La₃BaO₃ (P4/nmm, No. 129) by DFT (r2SCAN) (remark: the magnetic order is undecided) → magnetic moment 0.00 μB/atom
NbY₂O₅ (R-3m, No. 166) by DFT (r2SCAN) → volume per atom 12.3 Å³ per atom
NiMg₃O₄ (Pm-3m, No. 221) by r2SCAN+U → bulk modulus B_0 175 GPa
CoF₃ (C2/c, No. 15) by r2SCAN+U → largest local moment 3.10 Bohr magnetons, saturation magnetisation μ_0M_s 0.00 T, energy change from FM to the most stable non-FM ordering -129 meV per magnetic atom; vs observed: CoF3 (R-3c): ordered moment 4.4 μB (for Co, 4.2 K)
RhCo₂Li (P4/mmm, No. 123) by DFT (r2SCAN) → crystallographic density D_x 7.91 g/cc, energy relative to the most stable decomposition products 168 meV atom⁻¹, cohesion energy 4.04 eV atom⁻¹, DOS at the Fermi level 0.74 per eV per atom
La2PtGe2 (Cmcm) by DFT (r2SCAN) → enthalpy of formation -1.08 eV atom⁻¹
FeCuTeS (P3m1, No. 156) by DFT (r2SCAN) → volume per atom 21.8 Å³ per atom
ScNiAg3Bi3 (P3m1) by r2SCAN+rVV10 → volume per atom 22.7 Å³ per atom
V₂O₅ (P4/n, No. 85), element: Li by DFT (r2SCAN) → Li insertion capacity 72 mAh/g
RuSiO₃ (C2/c, No. 15), non-spin-polarized by DFT (r2SCAN) → volume per atom 10.5 Å³ per atom
AgRu₂Ge (P6₃/mmc, No. 194) by DFT (r2SCAN) (remark: the magnetic order is undecided) → magnetic moment 0.16 μB/atom
ordered MgTe₀.₈S₀.₂ (I-4, No. 82) by hybrid DFT (HSE06) → theoretical electronic band gap 3.30 eV
Ca3WInAs5 (Cm) by DFT (r2SCAN) → volume per atom 25.0 Å³ per atom
Ta₃N₄ (Pnma, No. 62) by DFT (r2SCAN) → crystallographic density D_x 13.49 g/cc, energy relative to the most stable decomposition products 159 meV atom⁻¹, cohesion energy 7.30 eV atom⁻¹, DOS at the Fermi level 0.36 per eV per atom
IrGdO₃ (Imma, No. 74) by DFT (r2SCAN) → magnetic moment 1.40 μB/atom
MoFe₂O₆ (Aea2, No. 41) by r2SCAN+U → volume per atom 12.9 Å³ per atom
Ru₃CuO₁₂ (R3c, No. 161) by r2SCAN+U → theoretical lowest direct bandgap 0.07 eV
Zn2GeS4 (I-4) by DFT (r2SCAN) → modulus of elasticity in shear 31 GPa, Young's modulus E 77 GPa
Co₂GeTe₅ (Pbam, No. 55) by r2SCAN+rVV10 → crystallographic density D_x 7.03 g/cc, energy relative to the most stable decomposition products 7 meV atom⁻¹, cohesion energy 3.47 eV atom⁻¹, DOS at the Fermi level 0.05 per eV per atom
Zn2RhO4 (Imma), (101) surface by DFT (r2SCAN) → electron work function 4.46 eV
Mn₂Y₂Te₅ (P6₃/mmc, No. 194) by r2SCAN+rVV10 → enthalpy of formation -1.14 eV atom⁻¹
SrCaSn (Pnma) by DFT (r2SCAN) → enthalpy of formation -0.81 eV atom⁻¹
MgB₂N₂(10-17) slab (R-3m, No. 166) by DFT (r2SCAN) → E_surf 0.60 J m⁻²
AlGa₂Co (Cmcm, No. 63) by PBEsol+DMFT at 600 K with a fixed double counting, paramagnetic → gap in the paramagnetic DMFT spectral function 0.0 eV, mass renormalisation factor within DMFT 1.34, γ_DMFT per f.u. 4.9 mJ/(mol K²), largest unscreened (instantaneous) local moment along one axis within DMFT 1.35 Bohr magnetons, maximum single-axis long-lived local moment of the paramagnetic phase from DMFT 0.19 Bohr magnetons
In2Te3 (R3m) by r2SCAN+rVV10 → magnetic moment 0.00 μB/atom
ordered Ga₀.₈Al₀.₂As (R3m, No. 160) by DFT (r2SCAN) → bulk modulus B_0 73 GPa
BaSiBi (C2/m, No. 12) by DFT (r2SCAN) → crystallographic density D_x 6.08 g/cc, energy relative to the most stable decomposition products 83 meV atom⁻¹, cohesion energy 3.64 eV atom⁻¹, DOS at the Fermi level 0.16 per eV per atom
V₈Si₃O₁₆ (P-4m2, No. 115) by r2SCAN+U → bulk modulus B_0 167 GPa
AgScIr2O6 (Pnma) by DFT (r2SCAN) → magnetic moment 0.00 μB/atom
NaCl-type AgI by DFT (r2SCAN) → volume per atom 28.8 Å³ per atom; vs observed: AgI (P6mm): volume 34.45 Å³/atom (diffraction)
W₂N₃ (P6₃/mmc, No. 194) by DFT (r2SCAN) → enthalpy of formation -0.19 eV atom⁻¹
W₄ON₅ (Cm, No. 8) by hybrid DFT (HSE06) → enthalpy of formation -0.60 eV atom⁻¹